{"formula": "SrLaRu2Ge2", "sg": "P4mm", "xc": "DFT-PBEsol", "elastic stiffness c33 [GPa]": 56.62, "elastic stiffness c44 [GPa]": 23.35, "orientationally averaged unscreened plasma frequency [eV]": 2.708, "bare in-plane plasma frequency ω_p,ab [eV]": 2.524, "c-axis unscreened plasma energy [eV]": 3.043, "⟨ρλ⟩ (orientational average) [10⁻¹⁶ Ω m²]": 19.75}
{"formula": "HfZr2S2Se4", "sg": "P3m1", "xc": "rVV10", "remark": "without LO-TO splitting", "highest optical phonon frequency at Γ [1/cm]": 303}
{"formula": "Pb2BiSbSe5", "sg": "Cm", "case": "on the lattice of Sn2BiSbSe5", "xc": "DFT (r2SCAN)", "softest optical mode frequency at q = 0 (negative if unstable) [1/cm]": -66.60}
{"formula": "Mg2CdZnO4", "sg": "P-4m2", "case": "-1% uniaxial strain along [001]", "xc": "DFT-PBEsol", "static ε_r": 8.0}
{"formula": "MgZn3Se4", "sg": "P-43m", "xc": "DFT-PBEsol", "m_e* [mₑ]": 0.11}
{"formula": "TaNbW2", "sg": "P2/m", "xc": "r²SCAN+SOC", "mean density of states in a window of roughly ±0.2 eV centred on E_F [states/eV per atom]": 0.740, "mean Fermi velocity ⟨v_F⟩ [10⁵ m/s]": 5.264}
{"formula": "KNaF2", "sg": "R-3m", "xc": "SevenNet-0 (machine-learned potential)", "volume per atom [Å3/atom]": 24.4}
{"formula": "BiInSb2S6", "sg": "Cm", "xc": "PET-OMat-S+D3(BJ) (machine-learned potential)", "remark": "without LO-TO splitting", "highest optical phonon frequency at Γ [1/cm]": 291}
{"formula": "IrCu2Al", "sg": "F-43m", "xc": "DFT-PBEsol", "remark": "without LO-TO splitting", "highest optical phonon frequency at Γ [1/cm]": 314}
{"formula": "Sr2Sb2O2S3", "sg": "C2/m", "xc": "DFT-PBEsol", "m_e* [mₑ]": 0.36}
{"formula": "MgCoGe", "sg": "P4/nmm", "case": "+1.5% biaxial strain in the (001) plane, other dimensions held", "xc": "HISS", "remark": "without LO-TO splitting", "highest optical phonon frequency at Γ [1/cm]": 303}
{"formula": "MnZn5", "sg": "Cmmm", "xc": "PBEsol+DMFT", "theoretical VBM–CBM gap [eV]": 0.00}
{"formula": "Co3Ga", "sg": "Fm-3m", "xc": "optB86b-vdW", "remark": "doubtful", "volume per atom [Å3/atom]": 11.0}
{"formula": "Ba3Sc2Cu2O5S2", "sg": "I4/mmm", "xc": "GW (G₀W₀@HSE06)", "theoretical VBM–CBM gap [eV]": 3.27, "observed": "band gap = 3.24 eV (powder, diffuse reflectance)"}
{"formula": "Nb3C2", "sg": "R-3c", "xc": "DFT-PBEsol", "mean density of states in a window of roughly ±0.2 eV centred on E_F [states/eV per atom]": 0.529, "Hill shear modulus [GPa]": 138.1, "isotropic Young's modulus in the Voigt–Reuss–Hill (VRH) scheme [GPa]": 354.4, "elastic stiffness c11 [GPa]": 448.0, "elastic stiffness c12 [GPa]": 178.0, "elastic stiffness c13 [GPa]": 188.6}
{"formula": "Ba2CdTeO6", "sg": "R-3", "case": "+1.2% biaxial strain in the (0001) plane", "xc": "r²SCAN+D3(BJ)-ATM", "volume per atom [Å3/atom]": 14.8}
{"formula": "chalcopyrite copper aluminium disulphide", "sg": "I-42d", "xc": "r²SCAN+D3(BJ)", "remark": "without LO-TO splitting", "highest optical phonon frequency at Γ [1/cm]": 452, "observed": "highest zone-centre phonon = 446 cm⁻¹ (single crystal, 300 K, Raman scattering)"}
{"formula": "La2Rh4NiPdB2", "sg": "I4/mmm", "xc": "hybrid DFT (HSE06)", "enthalpy of formation [eV per atom]": -0.84}
{"formula": "Ga3InAs2Sb2", "sg": "Pmm2", "xc": "rSCAN", "remark": "doubtful: it includes the strain energy of another functional's geometry", "enthalpy of formation [eV per atom]": -0.30}
{"formula": "CaLa2VO6", "sg": "R-3", "xc": "EV93", "highest spin moment of any atom [μ_B]": 0.917}
{"formula": "TlYTe2", "sg": "R3m", "xc": "DFT (LDA)", "enthalpy of formation [eV per atom]": -1.05}
{"formula": "Zr5Co", "sg": "P4/mmm", "xc": "r²SCAN+rVV10", "volume per atom [Å3/atom]": 20.5}
{"formula": "Mg3CdSSeTe2", "sg": "Cm", "xc": "DFT (r2SCAN)", "static ε_r": 7.8}
{"formula": "ZnN6", "sg": "C2", "xc": "PET-OMat-S (machine-learned potential)", "Hill shear modulus [GPa]": 7.26, "isotropic Young's modulus in the Voigt–Reuss–Hill (VRH) scheme [GPa]": 18.82, "Poisson's ratio ν_H in the Hill approximation": 0.295, "longitudinal sound speed in the polycrystalline material [km s⁻¹]": 3.301, "S-wave velocity of the polycrystalline material [km s⁻¹]": 1.778, "elastic-constant Debye temperature T_D [K]": 237.4}